We ran DFT-PBEsol on ordered NiGe0.25Si0.75 (P2_1) (biaxially strained by -4.5% in the (001) plane) and found that its longest distance from Si to its first shell of neighbours is 2.755 Å and its strain normal to the (001) plane is 6.649 %. When Al1 Ga2 In1 S6 (Cm) (under uniaxial strain of -0.75% in the [010] direction) is calculated with HSE06@PBE, the calculated smallest direct gap is 2.660 eV. When Bi2 Sn3 (Pn-3m) ([111] axis strained by +4.5%, remaining dimensions unchanged) is calculated with MACE-MPA-0 (machine-learned potential), the energy relative to the unstrained cell is 7.018 meV/atom and the uniaxial stress, positive in tension is 1.262 GPa. We ran LAK on Ba1 Nb1 O6 Sr1 Ti1 (Pmmm) (remark: doubtful: it includes the strain energy of another functional's geometry) and found that its energy of formation is -3.33 eV/atom. When C1 Nb1 (P-6m2) (in the unit cell of WC) is calculated with PBE+rVV10L, the density of states within about 0.2 eV of the Fermi level is 0.685 states/eV per atom and the mean Fermi velocity is 4.307 10⁵ m/s. We ran DFT-PBEsol on Cl5 I1 Na6 (Cmmm) (biaxially strained by +1% in the (001) plane) and found that its energy relative to the unstrained cell is 0.398 meV/atom and its mean in-plane stress, positive in tension is 0.521 GPa. When ordered Hf0.5Ti0.5Si2 (Amm2) (biaxially strained by -1.5% in the (010) plane) is calculated with DFT-PBE, the calculated band gap is 0.00 eV. When Al2 Eu1 Si2 (P-3m1) ([0001] axis strained by +1.5%, remaining dimensions unchanged) is calculated with WC, the largest spin moment on one atom is 6.683 μB. We ran DFT-PBEsol on Na1 Os1 S6 Sr2 (Fm-3m) and found that its energy of formation is -0.78 eV/atom. When Ga2TeSe (P-6m2) (at 4 GPa) is calculated with rVV10, the volume is 25.8 Å³/atom. We ran rev-vdW-DF2 on Au1 O2 Y1 (P4mm) and found that its energy of formation is -1.66 eV/atom. We ran vdW-DF-C09 on Cs2HgTe (Fm-3m) and found that its bulk modulus is 21 GPa. We ran MACE-MPA-0 (machine-learned potential) on AuAg9InSb (Pm) and found that its bulk modulus is 75 GPa. When Co1 Mn1 Ni6 (P4/mmm) (biaxially strained by +1.6% in the (001) plane) is calculated with PET-OMat-S (machine-learned potential), the volume is 11.2 Å³/atom. We ran MACE-MPA-0 (machine-learned potential) on Hf2 N4 Nb1 Zr1 (Pmm2) and found that its lowest optical phonon at the zone centre (negative if imaginary) is 58.82 cm⁻¹. We ran DFT-PBEsol on As1 Nb3 P2 (C2) and found that its volume is 16.1 Å³/atom. We ran DFT-r2SCAN on ordered Sn0.5Si0.5O2 (Imm2) (at 7.5 gigapascals) and found that its volume is 16.9 Å³/atom. We ran WC on B1 HfN and found that its density of states within about 0.2 eV of the Fermi level is 0.300 states/eV per atom. We ran rev-vdW-DF2 on ordered PbS0.5Se0.5 (Amm2) and found that its calculated band gap is 0.71 eV. When PbS0.5Se0.5 (alloy, Fm-3m) is measured, the band gap is 0.33 eV (300 K). When As1 Ga2 In2 P3 (Pmm2) is calculated with DFT-PBEsol, the lattice constant a is 4.019 Å, the lattice constant b is 8.068 Å, the lattice constant c is 5.744 Å, the density is 4.787 g/cm³ and the mean distance to the nearest neighbour is 2.428 Å. We ran DFT-PBE on RuCo2NiSi8 (R3m) (+1% biaxial strain in the (10-10) plane) and found that its calculated band gap is 0.00 eV. When Li1 Ni2 O8 P2 (P2_1/c) is calculated with PBE+U, the net moment is 0.23 μB/atom. We ran DFT-PBEsol on Cd1 Mg2 Te6 Zn3 (P3m1) and found that its mean electron mass is 0.10 m_e. When Pb4 Pd1 (Ccce) (under uniaxial strain of +1% in the [010] direction) is calculated with MACE-MPA-0 (machine-learned potential), the energy relative to the unstrained cell is 0.293 meV/atom and the uniaxial stress, positive in tension is 0.323 GPa. When ordered Mg0.6Zn0.4O (I4/mmm) is calculated with TPSS, the calculated band gap is 2.17 eV. We ran DFT (LDA) on Ca1 Cl8 Li6 (Fm-3m) and found that its volume is 17.3 Å³/atom. When Ag1 O3 V1 (C2/c) is calculated with PET-OMAD-S (machine-learned potential), the volume is 14.3 Å³/atom. Experiment gives Ag1 O3 V1 (C2/c) a volume of 14.08 Å³/atom (diffraction). We ran PBEsol+SOC on rock-salt LaAs (ε_biax = -3% in the (001) plane, all other strains zero) (remark: doubtful) and found that its density of states within about 0.2 eV of the Fermi level is 0.123 states/eV per atom. We ran DFT-PBEsol on Ba2 O6 Pb1 Zr1 (P4/mmm) and found that its calculated band gap is 1.17 eV. We ran r2SCAN0 on O4 Si1 Zr1 (P2) and found that its calculated band gap is 7.42 eV. As measured, O4 Si1 Zr1 (amorphous) has a band gap of 6.0 eV. When Ge4 S2 Se1 Te1 (Pm) (Pm ordered phase, 22% dissimilar pairs) is calculated with DFT (LDA), the calculated band gap is 0.60 eV. We ran DFT-PBEsol on Ag5 In3 Se4 (Cm) and found that its density is 7.281 g/cm³, its mean distance to the nearest neighbour is 2.624 Å, its lattice constant a is 9.555 Å, its lattice constant b is 6.984 Å, its lattice constant c is 8.888 Å and its β of the conventional cell is 112.7 °.